Within PET-OMAD-S (machine-learned potential), rhombohedral HfZr3C3N in R3m, no. 160 is found to have an isotropic shear modulus μ (Hill approximation) of 155.0 GPa, a Young's modulus E in the Hill approximation of 378.6 GPa, a C11 of 423.5 GPa, a C12 of 116.5 GPa, a C13 of 139.5 GPa and a C33 of 398.8 GPa.
Within DFT (PBEsol), orthorhombic CsRbPdBr5F in Imm2, no. 44 is found to have a formation energy per atom of -1.3 eV/atom.
Within DFT (PBE), HfMo2N3 in P-6m2 is found to have a DOS within ~0.4 eV of EF of 0.399 states/eV per atom.
Fe2PtPd3Ni2 in Pmm2 (+0.8% biaxial strain in the (001) plane) was studied in SevenNet-l3i5 (machine-learned potential), where its average volume per atom equals 14 Å³/atom.
Within MACE-MPA-0 (machine-learned potential), La2ScAl3O9 in P-3m1 (remark: without LO-TO splitting) is found to have a highest-frequency Γ mode without LO–TO splitting of 791 cm⁻¹.
Within rev-vdW-DF2, Ge4S3SeTe4 in P3m1 (on the lattice of Sn4S3SeTe4) is found to have an average nearest-neighbor distance ⟨dNN⟩ of 2.742 Å and an average distance from the Ge site to its 6 nearest neighbors of 2.867 Å.
trigonal In3GaSe3S in P3m1, no. 156 (+1% equibiaxial strain in (0001)) was studied in PET-OMAD-S+D3(BJ) (machine-learned potential), where its strain energy Es equals 1.435 meV atom⁻¹ and its average in-plane stress (tensile positive) equals 0.885 GPa.
Within PET-MAD-S 1.6 (machine-learned potential), monoclinic In2ScAlN4 in Cm, no. 8 (at the lattice parameters of In2GaAlN4) (remark: without LO-TO splitting) is found to have a highest-frequency Γ mode without LO–TO splitting of 707 cm⁻¹.
Within DFT (PBEsol), tetragonal TaNb2AsO10 in P4mm, no. 99 is found to have a hole effective mass (harmonic mean over directions) of 1.411 m₀.
orthorhombic SbSI in Pnma, no. 62 (uniaxial strain ∥ [001]: +1.5%) was studied in PET-OMAD-S+D3(BJ) (machine-learned potential), where its strain energy Es equals 0.527 meV atom⁻¹ and its uniaxial stress (tension positive) equals 0.427 GPa.
tetragonal TiO2 in P42/nmc, no. 137 (at the lattice parameters of ZrO2) was studied in DFT (PBEsol) (remark: doubtful), where its frequency of the lowest Γ-point optical mode (negative values denote imaginary frequencies) equals -129.1 cm⁻¹.
cubic perovskite YAlO3 in Pm-3m, no. 221 was studied in DFT (PBE) (remark: without LO-TO splitting), where its highest-frequency Γ mode without LO–TO splitting equals 759 cm⁻¹.
Within MACE-MPA-0 (machine-learned potential), triclinic Ba2LaRuO6 in P-1, no. 2 is found to have a formation energy per atom of -2.5 eV/atom.
hexagonal CrVS4 in P-6m2, no. 187 (-1.5% equibiaxial strain in (0001)) was studied in rev-vdW-DF2, where its magnetization M equals 0.1 μB per atom.
Within DFT-LDA, orthorhombic ZrSi2 in Cmcm, no. 63 (-0.5% equibiaxial strain in (001)) is found to have a DOS within ~0.2 eV of EF of 0.217 states/eV per atom.
An ultrathin sheet of TiSnSe4 (-1% in-plane biaxial strain) was studied in LDA (VWN), where its theoretical band gap Eg equals 0.0 eV.
Within DFT-LDA, rhombohedral Li4Cr3NiO8 in R-3m, no. 166 (remark: not the ground state) is found to have an average volume per atom of 8 Å³/atom.
NaLaTi2O6 in Amm2 (+1.8% shear strain between [010] and [001]) was studied in AM05, where its effective mass of electrons equals 0.81 m₀.
Within DFT (PBEsol), monoclinic Ni4AgCuIn2 in Pm, no. 6 is found to have a theoretical band gap Eg of 0.0 eV.
hexagonal Gd2O3 in P-3m1 (-1% biaxial strain in the (0001) plane) was studied in HSE06 hybrid DFT (remark: doubtful: the k-points may have missed a band edge, or a crossing of bands), where its theoretical band gap Eg equals 5.6 eV. When unstrained Gd2O3 (cubic, Ia-3) is measured, the band gap is 5.4 eV.
tetragonal Sn2CO2 in I-4m2, no. 119 was studied in r²SCANh, where its theoretical Eg^dir equals 1.191 eV.
Within DFT (PBEsol), In2GaN3 in Imm2 is found to have an average volume per atom of 14 Å³/atom.
SnSi4C5 in I-4m2 was studied in DFT (PBE), where its average volume per atom equals 12 Å³/atom.
Within DFT (PBEsol), Nb4MnS8 in P63/mmc (remark: not the ground state) is found to have an average volume per atom of 17 Å³/atom. As measured, it has a volume of 18.39 Å³/atom (diffraction).